KInTe2(101) slab (I4/mcm), thickness t = 8.3 Å by DFT (PBE) (remark: doubtful: it includes the strain energy of another functional's geometry) → surface energy per unit area 0.32 J/m^2
Hf2ZrS2Se4 (Cm) by MACE-MPA-0+D3(BJ) (machine-learned potential) → B_0 36 GPa
CdI2-type tin(IV) selenide, free-standing 2D crystal, 3 layers thick by hybrid DFT (HSE06) → CBM depth below vacuum 5.17 eV [experiment: SnSe2 (P-3m1): electron affinity = 5.18 eV (n-type)]
GaAl2 (Immm) by DFT (PBE) → mean atomic volume 17.2 A^3/atom
marcasite FeTe2 (Pnnm) by SevenNet-l3i5 (machine-learned potential) → mean atomic volume 21.3 A^3/atom [experiment: volume = 21.44 Å³/atom (diffraction)]
Ir4In5Ga3 (P-43m), neutral H interstitial, 48-atom cell, from the pure elements by DFT (r2SCAN) → formation energy 0.26 eV
W2Mo (C2/m) by EAM (force field) → mean atomic volume 15.9 A^3/atom
Hf3S5Se (P3m1), P substituting for S (P_S) (site 1 of 5), 1/20 substitution by r²SCAN+D3(BJ) → energy of substitution 2.87 eV
TaSTe(001) slab (I-4m2), thickness t = 5.2 Å by DFT (PBEsol) → surface energy per unit area 0.47 J/m^2
ZrSn3Se8 (P-3m1), sheet, 1 layer by DFT (LDA) → CBM depth below vacuum 6.04 eV
ordered In0.75Al0.25As(010) slab (Cm), thickness t = 6.3 Å by HSE06@PBE → CBM depth below vacuum 4.48 eV
RuNi (P4/mmm), (110) surface, 5.4 Å film by SevenNet-l3i5 (machine-learned potential) → surface energy per unit area 2.34 J/m^2
CeZrO2S2 (R3m), free-standing 2D crystal, 1L by DFT (PBE) (remark: doubtful) → CBM depth below vacuum 6.10 eV
W2MoSi6 (Fmmm) by DFT (PBE) → ΔE_f -0.39 eV per atom
molybdenum mononitride (P63/mmc), neutral Mo vacancy defect (Vac_Mo) (site 1 of 2), 32-atom supercell by LAK → density of states within about 0.4 eV of the Fermi energy 0.371 states/eV per atom
Al4GaP5 (Cm) by GFN1-xTB (tight binding) → mean atomic volume 21.6 A^3/atom
ordered Ta0.5Nb0.5Co2 (F-43m), Zn substituting for Co (Zn_Co), 1/16 substitution by PET-OMat-S (machine-learned potential) → energy of substitution 0.26 eV
1T-HfSe2 (P-3m1), sheet, 4 layers by GLLB-SC → calculated E_g^dir 2.091 eV [experiment: bulk HfSe2 (1T, P-3m1): smallest direct gap = 2.02 eV (reflectivity)]
NaBiZr2O6 (C2/m) by revPBE → m_e* 1.62 mₑ
HfZrPtS6, neutral Hf vacancy defect (Vac_Hf) in a sheet, 36-atom simulation cell, with respect to the elemental phases by vdW-DF2 (remark: doubtful: it includes the strain energy of another functional's geometry) → formation energy 7.65 eV
pyrite-type iron diselenide(001) slab, thickness t = 8.6 Å by DFT (r2SCAN) (remark: doubtful) → IP 5.05 eV
ordered RbO3I0.5Br0.5 (R3m), N substituting for O (N_O) (next to 1 I), N doping level: 4.17% by DFT (LDA) → M_tot per cell 1 μ_B, maximum local spin moment 0.836 μ_B
RuNiSi2, slab cut parallel to the (110) plane, ~8 Å thick, outermost Ru replaced by Ir by DFT (LDA) → density of states within about 0.2 eV of the Fermi energy 0.487 states/eV per atom
Y3Sc4GaN8 (Pmmm), neutral Sc vacancy defect (Vac_Sc), 32-atom supercell by DFT (PBEsol) → calculated largest energy gap near the Fermi level 0.496 eV, calculated E_gap (HOMO-LUMO) 0.000 eV